{"compound": "zinc-blende GaN", "space_group": "F-43m, No. 216", "method": "RPBE", "formation energy [eV/atom]": -0.29, "experimental value": "GaN (P63mc): formation enthalpy -130 kJ/mol (a quantity whose measured values have been debated)"}
{"compound": "hexagonal ReB2", "system": "using the r²SCAN-relaxed structure", "method": "RPA", "formation energy [eV/atom]": -0.42}
{"compound": "SnF4", "space_group": "I4/mmm, No. 139", "method": "r2SCAN+rVV10", "formation energy [eV/atom]": -2.67, "experimental value": "formation enthalpy -1188 kJ/mol (298.15 K)"}
{"compound": "cubic perovskite KCoF3", "method": "LAK", "formation energy [eV/atom]": -2.82}
{"compound": "Hf2InC MAX phase", "space_group": "P63/mmc, No. 194", "method": "optB88-vdW", "formation energy [eV/atom]": -0.73}
{"compound": "corundum-type Rh2O3", "method": "r2SCAN+D3", "formation energy [eV/atom]": -0.89, "experimental value": "Rh2O3 (phase not stated): formation enthalpy -382.39 kJ/mol, or -0.79263 eV/atom (298 K)"}
{"compound": "CsCl-type ScCu", "method": "PBEsol", "formation energy [eV/atom]": -0.27}
{"compound": "TmIn3", "space_group": "Pm-3m", "method": "LDA", "formation energy [eV/atom]": -0.46}
{"compound": "m-GaTe", "method": "r2SCAN+D3", "formation energy [eV/atom]": -0.42, "experimental value": "formation enthalpy -78 kJ/mol (298 K, calorimetry)"}
{"compound": "Ba2TiGe2O8", "space_group": "Cmm2, No. 35", "method": "HSEsol", "formation energy [eV/atom]": -2.64}
{"compound": "AgBiP2S6", "space_group": "P-1, No. 2", "method": "vdW-DF3-opt2", "formation energy [eV/atom]": -0.30}
{"compound": "cementite (Fe3C)", "method": "r2SCAN+rVV10", "formation energy [eV/atom]": 0.14, "experimental value": "formation enthalpy 21 kJ/mol (298 K)"}